{"compound": "Bi2GeTe4", "system": "2D form, biaxial in-plane strain ε = +1.5%", "method": "PET-OMAD-S (machine-learned potential)", "strain energy Es [meV atom⁻¹]": 2.295, "average in-plane stress (tensile positive) [N/m]": 1.040}
{"compound": "CuHgO2", "space_group": "P3m1", "method": "RPBE", "formation enthalpy [eV atom⁻¹]": -0.1}
{"compound": "Cr2S4Ti", "space_group": "#12", "system": "-2% strain applied along the [001] axis", "method": "DFT-HSE06", "magnetization M [μ_B/atom]": 0.9}
{"compound": "AlN5Sc4", "space_group": "#139", "system": "-1% strain applied along the [100] axis", "method": "DFT-PBE", "lattice constant c [Å]": 22.14, "mass density [g/cm^3]": 4.213, "mean NN distance [Å]": 2.149, "minimum first-shell distance around Al [Å]": 2.085, "d_max from Al to its first coordination shell [Å]": 2.220, "⟨ε⊥⟩ [%]": 0.181}
{"compound": "HgO4S", "space_group": "#31", "method": "DFT-PBEsol", "electron effective mass m* [m_0]": 0.35}
{"compound": "Cs2HfI6", "space_group": "#225", "method": "DFT-PBEsol", "volume [A^3/atom]": 42, "observed": "volume 43.46 Å³/atom (diffraction)"}
{"compound": "cubic perovskite I3PbRb", "method": "DFT-PBEsol", "bulk modulus K [GPa]": 17}
{"compound": "wurtzite CdSe", "space_group": "P63mc", "system": "-3% uniaxial strain along [0001]", "method": "bond-order (force field)", "lowest Γ-point phonon frequency excluding acoustic modes (imaginary reported as negative) [cm⁻¹]": 61.93}